Cd3In2SnO8 (Cm) by SevenNet-l3i5+D3(BJ) (machine-learned potential) (remark: without LO-TO splitting) => highest zone-center phonon frequency 661 cm⁻¹
ordered GaP$_{0.25}$As$_{0.5}$Sb$_{0.25}$ (#6) by PET-MAD-S 1.6 (machine-learned potential) (remark: without LO-TO splitting) => highest zone-center phonon frequency 334 cm⁻¹
ordered AlTe$_{0.5}$Se$_{0.5}$, two-dimensional crystal by r²SCAN (remark: without LO-TO splitting) => highest zone-center phonon frequency 447 cm⁻¹
Zr2Ga (I4/mcm), on the lattice of Zr2Ni by GGA-PBEsol (remark: without LO-TO splitting) => highest zone-center phonon frequency 290 cm⁻¹
ZnCd3Te4 (P-43m), -1.2% uniaxial strain along [110] by bond-order (force field) (remark: without LO-TO splitting) => highest zone-center phonon frequency 222 cm⁻¹
cubic BaZrO$_3$, Pm-3m starting model by GGA-PBE (remark: without LO-TO splitting) => highest zone-center phonon frequency 470 cm⁻¹ [experiment: highest zone-centre phonon 516 cm⁻¹ (cubic perovskite, single crystal, infrared reflectivity with Kramers-Kronig analysis)]
Ga5 In1 Sb6 (#146) by SevenNet-0 (machine-learned potential) (remark: without LO-TO splitting) => highest zone-center phonon frequency 180 cm⁻¹
diamond (C), (111)-plane biaxial strain: +1.5% by GGA-PBE (remark: without LO-TO splitting) => highest zone-center phonon frequency 1285 cm⁻¹ [experiment: unstrained C (diamond, Fd-3m): highest zone-centre phonon 1332 cm⁻¹ (single crystal, Raman)]